First-principles data

1. FeCu2Zn [P4/mmm]: HSE12s computed electronic band gap 0.00 eV
2. D019 Ni3Sn, at 4 gigapascals: HSE computed electronic band gap 0.00 eV; vs measured: Ni3Sn (P63/mmc) at ambient pressure: band gap 0 eV (a metal, no gap)
3. RbNdS2 [R-3m]: HSE (remark: doubtful: the run may have ended in a false, metastable or unconverged electronic or spin state) computed electronic band gap 3.17 eV
4. wadsleyite (Mg2SiO4) [Imma]: HSE computed electronic band gap 6.64 eV; vs measured: Mg2SiO4 (forsterite, Pnma): band gap 8.7 eV (300 K, normal-incidence specular reflectance)
5. Al4P3As [R3m], in the Ga4P3As lattice: DD-RSH-CAM computed electronic band gap 2.32 eV
6. Ga2Te2ClBr [Cm], in the Al2Te2ClBr lattice: HSE06+D3 computed electronic band gap 2.05 eV
7. C26H12Br4GaS14 [P21/m], +0.8% isotropic strain within the (001) plane: SOGGA computed electronic band gap 0.00 eV
8. Se [P21]: rev-vdW-DF2 computed electronic band gap 0.53 eV; vs measured: Se (grey (trigonal), P3121): band gap 1.8 eV
9. HgPb3S2SeTe [I4mm]: HSE computed electronic band gap 0.00 eV
10. TaTi5Fe2 [P-4m2]: vdW-DF-cx computed electronic band gap 0.00 eV
11. TiVMo2N4 [P3m1]: GGA-PBEsol computed electronic band gap 0.00 eV
12. Ni3GeSe4 [Pmm2]: HSE computed electronic band gap 0.00 eV
13. C28H26N4S4 [P-1]: HSE06+D3(BJ) (remark: doubtful: the cell isn't fully relaxed) computed electronic band gap 1.28 eV
14. Nb2AlMo [Fm-3m]: HSE computed electronic band gap 0.00 eV
15. SrPbO3 [I4/mcm]: HSE12s computed electronic band gap 1.04 eV; vs measured: SrPbO3 (Pnma): band gap 1.76 eV (optical)
16. Sc4IrAg2Zn [R-3m]: GGA-PBEsol computed electronic band gap 0.00 eV
17. Fe4Ti3Si [Im-3m], at 5 gigapascals: r²SCAN computed electronic band gap 0.00 eV
18. Hf2N [I41/amd], in the Ti2N lattice: MS-PBEl computed electronic band gap 0.00 eV
19. Ba2TiSTe2Se [Immm]: HSE computed electronic band gap 0.00 eV
20. rutile VO2 [P42/mnm], spins up-down-up-down: LDA (VWN) computed electronic band gap 0.00 eV; vs measured: VO2 (monoclinic, P21/c): band gap 0.7 eV (low-temperature semiconducting phase)
21. hexagonal MoP, -2% isotropic strain within the (11-20) plane: r2SCAN+D3(BJ) computed electronic band gap 0.00 eV; vs measured: unstrained MoP (P-6m2): band gap 0 eV (a metal, no gap)
22. Mg3TaAu4 [P4/mmm], in the Mg3HfAu4 lattice: HSE computed electronic band gap 0.00 eV
23. In8As3Sb5 [R3m]: r²SCAN computed electronic band gap 0.00 eV
24. Co2Al [P63/mmc], in the Pd2Al lattice: SCAN computed electronic band gap 0.00 eV